{"formula": "Rh2Ga4In12O15", "sg": "Pmn2_1", "xc": "HSE06", "computed least direct gap [eV]": 2.46, "computed band gap with spin-orbit coupling [eV]": 2.39}
{"formula": "TlNa6F12", "sg": "R-3", "xc": "r2SCAN", "electron density of states mass [m_e]": 2.1, "effective density of conduction states at 300 K [per cm³]": 7.4e+19, "distance to the next conduction band of its spin [eV]": 0.33, "distance to the conduction bottom of the other spin [eV]": 3.48, "hole mass [m_e]": 6.3, "hole density of states mass [m_e]": 13}
{"formula": "FeHgBr4", "sg": "P-42c", "xc": "r2SCAN+U+rVV10", "mean Bader charge (Hg) [e]": 0.70, "mean Bader charge (Fe) [e]": 1.20, "mean Bader charge (Br) [e]": -0.48}
{"formula": "YLiRb2At6", "sg": "Fm-3m", "xc": "r2SCAN+rVV10", "mean electron effective mass [electron masses]": 1.50}
{"formula": "Bi3AgPt4Ba2", "sg": "P-4m2", "xc": "r2SCAN+rVV10", "interband ε2 (3 eV)": 9.9, "interband ε2 (5 eV)": 7.3}
{"formula": "Hf4C3", "sg": "R-3m", "xc": "r2SCAN", "bulk modulus [GPa]": 183}
{"formula": "Au3Pd4Sc2", "sg": "C2/m", "xc": "r2SCAN", "states at Fermi level with spin-orbit coupling [per eV per atom]": 0.47}
{"formula": "SmNbO4", "sg": "C2/c", "xc": "r2SCAN", "hole mass (at 10° from the normal to the ab plane) [m_e]": 1.3, "hole mass (at 10° from a) [m_e]": 2.0, "hole mass (along b) [m_e]": 6.9}
{"formula": "Tl2PtU3O12", "sg": "R-3m", "xc": "r2SCAN", "mean electron effective mass [electron masses]": 19.00}
{"formula": "C2H5F6N2Sb", "sg": "P21/c", "case": "121Sb Mössbauer spectrum", "xc": "r2SCAN+rVV10", "isomer shift against InSb (Sb) [mm/s]": 10.03, "quadrupole coupling (Sb) [mm/s]": 0.39, "field gradient Vzz (Sb) [×10²¹ V/m²]": -0.88, "field gradient's asymmetry (Sb)": 0.83}
{"formula": "FeBO3", "sg": "P6_3/mmc", "xc": "r2SCAN+U", "density [g/cm³]": 3.31, "experiment": "FeBO3 (trigonal, R-3c): density = 4.28 g/cm³ (298 K, X-ray density)"}
{"formula": "SnBaH2Cl8", "sg": "P-1", "xc": "r2SCAN+rVV10", "electron density of states mass [m_e]": 1.0, "effective density of conduction states at 300 K [per cm³]": 2.5e+19, "distance to the next conduction band [eV]": 2.84, "hole mass [m_e]": 3.3, "hole density of states mass [m_e]": 3.6, "effective density of valence states at 300 K [per cm³]": 1.7e+20}
{"formula": "Ag2MgInSe4", "sg": "I-4", "xc": "r2SCAN+rVV10", "volume [Å³ per atom]": 26.7}
{"formula": "GaAuHf6", "sg": "Pm-3", "xc": "r2SCAN", "site moments (Hf) [μB]": 0.03}
{"formula": "NbTe5", "sg": "Cmcm", "xc": "r2SCAN+rVV10", "states at the Fermi level per eV per atom of its element (Nb 4d)": 0.82, "states at the Fermi level per eV per atom of its element (Te 5s)": 0.011, "states at the Fermi level per eV per atom of its element (Te 5p)": 0.28}
{"formula": "SrPd2Pt3", "sg": "P6/mmm", "xc": "r2SCAN", "bulk modulus [GPa]": 158}
{"formula": "HfP2O6F2", "sg": "P-3m1", "xc": "r2SCAN+rVV10 shifted to the HSE06 gap", "refractive index at 589 nm (across c)": 1.64, "refractive index at 589 nm (along c)": 1.58}
{"formula": "Ho2Si4CN6", "sg": "P21/c", "xc": "r2SCAN", "bulk modulus [GPa]": 182, "experiment": "bulk modulus = 162 GPa (nitridocarbidosilicate, powder, high-pressure experiment)"}
{"formula": "C12H11IN2S", "sg": "Cc", "xc": "r2SCAN+rVV10 shifted to the HSE06 gap", "onset of direct absorption at 1 per μm [eV]": 4.07, "computed onset above band gap [eV]": 0.18, "onset of direct absorption at 10 per μm [eV]": 4.54, "direct absorption at 589 nm [per μm]": 0.00, "efficiency of an ideal solar cell 0.5 μm thick by direct absorption [%]": 0.0}
{"formula": "La8Si5As", "sg": "I-4", "xc": "r2SCAN", "bulk modulus [GPa]": 54}
{"formula": "V2TiO6", "sg": "C2/m", "xc": "r2SCAN+U", "mean Bader basin volume (Ti) [Å³]": 7.1, "mean Bader basin volume (V) [Å³]": 7.7, "mean Bader basin volume (O) [Å³]": 14.7}
{"formula": "ZnMgLa", "sg": "P-6m2", "xc": "r2SCAN", "absorption of a small sphere in water (400 to 700 nm) [μm²/μm³]": 23, "absorption of a small sphere in water (700 to 1350 nm) [μm²/μm³]": 4.7}
{"formula": "Al3ZnSr3", "sg": "C2/m", "xc": "r2SCAN", "states at the Fermi level [per eV per atom]": 0.50}
{"formula": "RuScLaGe2", "sg": "I-4m2", "xc": "r2SCAN", "wavelength (dip in reflectance) [nm]": 440, "reflectance (dip in reflectance) [%]": 45}